Computed values

monoclinic GeSiO$_{4}$ (C2, monoclinic) | PBE | formation energy: -2.13 eV per atom
defect chalcopyrite cadmium thioaluminate, $\mathrm{V_{Al}}^{0}$ defect (site 2 of 2), supercell size: 35 atoms, reference: pure elements | LDA (remark: doubtful: it includes the strain energy of another functional's geometry) | formation enthalpy: 7.01 eV
Sc3In2N5 (Immm) | PET-OMAD-S (machine-learned potential) | formation energy: -1.16 eV per atom
trigonal PbSiGe$_{2}$ (11$\bar{2}$0) surface (P3m1, trigonal), 4.2 Å thick film | r2SCAN+SOC (remark: doubtful: it includes the strain energy of another functional's geometry) | surface energy per unit area: 0.67 J/m2
Al3In (I4/mmm), (100) surface, 6.3 Å film | r2SCAN | work function: 4.49 eV
monoclinic GaAlInN$_{3}$ (Cm, monoclinic) | PBEsol+D3(BJ) | CBM effective mass: 0.17 m_e
rock-salt lead telluride (110) surface (Fm$\bar{3}$m, cubic), 11.6 Å thick film | MS2 (remark: doubtful: it includes the strain energy of another functional's geometry) | surface energy per unit area: 0.42 J/m2
cuprite (cuprous oxide), $\mathrm{Mn_{Cu}}$ defect, 1 in every 16 substituted | r2SCAN | total magnetization of the cell: 4.033 μB | maximum local spin moment: 3.372 μB
γ-magnesium silver antimonide | r2SCAN | DOS near E$_{F}$ (about ±0.2 eV): 0.120 states/eV per atom
tetragonal TiZrSr$_{2}$O$_{6}$ (I4/m, tetragonal), $\mathrm{Ti_{Zr}}^{0}$ defect, supercell size: 40 atoms | PBEsol | average outward displacement of the defect's nearest neighbors: -0.090 Å | maximum atomic displacement in the host lattice: 0.134 Å
trigonal Ga$_{2}$In$_{2}$Se$_{3}$Te (P3m1, trigonal), $\mathrm{Te_{i}}^{0}$ defect, supercell size: 32 atoms | PBE+D3 | calculated HOMO-LUMO gap: 0.083 eV
MgCoO2 (R-3m), Bi substituting for Co, 14.3% Bi | PBEsol (remark: doubtful) | DOS near E$_{F}$ (about ±0.4 eV): 0.423 states/eV per atom | spin polarization around the Fermi energy: -99.88 %
TaWSi4 (Cmmm), Ti substituting for Ta, 1 in 6 | PBEsol | DOS near E$_{F}$ (about ±0.4 eV): 0.258 states/eV per atom
ZrO2 (P42/nmc) | HSEsol | calculated largest gap near E$_{F}$: 5.619 eV | calculated HOMO-LUMO gap: 5.619 eV; vs measured: band gap 5.8 eV (tetragonal)
monoclinic SnGeSb$_{2}$Te$_{5}$ (Cm, monoclinic), $\mathrm{Te_{i}}^{0}$ defect, supercell size: 36 atoms, reference: pure elements | PBEsol (remark: doubtful) | formation enthalpy: 0.51 eV
ScAlN2 (P4/mmm), (110) surface, 12.9 Å film | PBEsol | CBM depth below vacuum: 2.53 eV
cubic diamond (carbon) | PET-OMat-S (machine-learned potential) | mean atomic volume: 5.7 Å³ per atom; vs measured: volume 5.67 Å³/atom (303 K, diffraction)
tetragonal HfZrO$_{4}$ (100) surface (I$\bar{4}$m2, tetragonal), 8.1 Å thick film | HSE06@PBE | calculated minimum direct band gap: 6.224 eV
SnSi3 (P-4m2), As substituting for Si (next to 2 Si and 2 Sn), 1 in 24 | PBE | substitution energy: 0.25 eV
WMo (Cmmm), (100) surface, 7.9 Å film | PET-MAD-S 1.6 (machine-learned potential) | surface energy per unit area: 3.90 J/m2
aluminum arsenide (AlAs), thin (110)-oriented layer, thickness ≈ 14 Å, Sb substituted for the outermost As | PBE | CBM depth below vacuum: 4.34 eV
MgHf2O5 (Cmcm), (001) surface, 15.7 Å film | PBE0@PBE | ionization potential: 7.11 eV
cubic Mn$_{2}$ZnS$_{4}$ (Fd$\bar{3}$m, cubic) | PBE | magnetization M: 0.57 μB per atom
PtSTe (P-3m1) | r2SCAN+D3(BJ) | unit-cell parameter a: 3.816 Å | lattice constant c: 9.915 Å | density: 9.420 g/cc | average nearest-neighbor distance ⟨d$_{NN}$⟩: 2.557 Å | average distance between S and its 3 nearest neighbours: 2.465 Å
rhombohedral KRbBrI (R3m, rhombohedral), $\mathrm{Se_{Br}}$ defect, 1 in every 7 substituted | LDA | total magnetization of the cell: 1 μB | maximum local spin moment: 0.452 μB
triclinic GeSi$_{2}$ (P$\bar{1}$, triclinic) | PBEsol | calculated band gap E$_{g}$: 0.44 eV
CrB-type calcium monosilicide (001) surface, 7.7 Å thick film | revPBE+D3(BJ) (remark: doubtful: it includes the strain energy of another functional's geometry) | surface energy per unit area: 1.24 J/m2
hexagonal tantalum carbide (TaC) (P6$_{3}$mc, hexagonal) | LAK | DOS near E$_{F}$ (about ±0.4 eV): 0.329 states/eV per atom
monoclinic AlGa$_{2}$In$_{3}$P$_{6}$ (100) surface (C2, monoclinic), 6.0 Å thick film | HSE06@PBE | ionization potential: 5.86 eV
rhombohedral CdAu (R$\bar{3}$m, rhombohedral), $\mathrm{Cd_{Au}}^{0}$ defect, 32-atom supercell, Au-rich conditions | PBEsol | formation enthalpy: 0.33 eV
LaNi4Al (P-6m2), In substituting for Al, 1 in 6 | PBEsol | substitution energy: 1.07 eV
orthorhombic zirconium silicon sulfide (ZrSiS) (Cmme, orthorhombic), $\mathrm{P_{S}}$ defect, biaxial ε$_{∥}$ = +1.6% on (110), doping level 1/8 | PBEsol | substitution energy: 1.04 eV